First-principles data

Compound & Symmetry & Case & Theory & Remark & Result & lab value \\
\hline
YPt$_{2}$Ga$_{2}$ & I4/mmm & ε$_{biax}$ = -4.5% in the (110) plane & PET-OMAD-S (machine-learned potential) & - & energy relative to the unstrained cell 26.68 meV/atom; mean in-plane stress, positive in tension -3.173 GPa & - \\
LaLuO$_{3}$ (lanthanum lutetium oxide) & R$\bar{3}$c & - & DFT-LDA & doubtful & mean electron mass 0.66 m_e & - \\
ordered PbSe$_{0.5}$Te$_{0.5}$ & R$\bar{3}$m & - & GGA-PBE & - & density 7.905 g/cm³; mean distance to the nearest neighbour 3.162 Å; lattice constant a 4.517 Å; lattice constant c 22.15 Å; mean distance from the Pb site to its 6 nearest neighbours 3.196 Å & - \\
AlAsO4 & P3121 & - & GGA-PBE & - & volume 15 Å³/atom & volume = 13.63 Å³/atom (293 K, diffraction) \\
AgGaO$_{2}$ (silver gallate) & R3m & - & GGA-PBEsol & - & density 7.530 g/cm³; mean distance to the nearest neighbour 2.029 Å; lattice constant a 2.960 Å; lattice constant c 18.27 Å; shortest distance from Ag to another atom 2.143 Å & - \\
SnO (tin(II) oxide) & - & freestanding sheet & HSEsol & - & computed smallest direct gap 3.605 eV & - \\
Na$_{2}$SnPbI$_{6}$ & P4/mmm & P = 1.5 GPa & GW (G₀W₀@PBE) & - & computed smallest direct gap 0.645 eV & - \\
Mg$_{3}$Ag$_{4}$In & R$\bar{3}$m & ε$_{biax}$ = +0.5% in the (0001) plane & GGA-PBEsol & - & density of states within about 0.2 eV of the Fermi level 0.251 states/eV per atom; energy relative to the unstrained cell 0.472 meV/atom; mean in-plane stress, positive in tension 0.853 GPa & - \\
Ca$_{2}$MgH$_{4}$Bi$_{2}$O$_{10}$ & P$\bar{1}$ & - & GGA-PBE & - & computed band gap 1.5 eV & - \\
SnSi4C5 & I-4m2 & +3.6% shear strain between [100] and [001] & MACE-MPA-0 (machine-learned potential) & - & energy relative to the unstrained cell 7.419 meV/atom; shear stress 5.735 GPa & - \\
TiGeN$_{2}$O & Cc & sheared by +0.75% between the [001] and [100] axes & WC & - & computed band gap 2.6 eV & - \\
Pb$_{2}$TiNbO$_{6}$ & P4/mmm & - & GGA-PBE & - & volume 13 Å³/atom & - \\
BaBPF$_{10}$ & P$\bar{6}$2m & ε$_{biax}$ = +1% in the (0001) plane & GGA-PBE & - & lattice constant a 10.71 Å; lattice constant c 6.161 Å; density 3.005 g/cm³; mean distance to the nearest neighbour 1.634 Å; shortest distance from Ba to its first shell of neighbours 2.673 Å; longest distance from Ba to its first shell of neighbours 3.029 Å & unstrained BaBPF10 (P-62m): a = 10.225, c = 6.154 Å (single crystal, 200 K, single-crystal X-ray diffraction) \\
MgC$_{12}$ & - & freestanding sheet, same cell size and shape as CdC$_{12}$ & PET-OMat-S (machine-learned potential) & - & lowest optical phonon at the zone centre (negative if imaginary) 41.55 cm⁻¹ & - \\
InLi$_{3}$O$_{2}$ & R$\bar{3}$m & - & SevenNet-0 (machine-learned potential) & doubtful: it relaxed to a cell whose proportions differ from the given one's by over 8% & lowest optical phonon at the zone centre (negative if imaginary) 29.84 cm⁻¹ & - \\
ordered InGa$_{0.5}$Al$_{0.5}$O$_{3}$ & P$\bar{6}$m2 & - & DFT-LDA & - & mean electron mass 0.24 m_e & - \\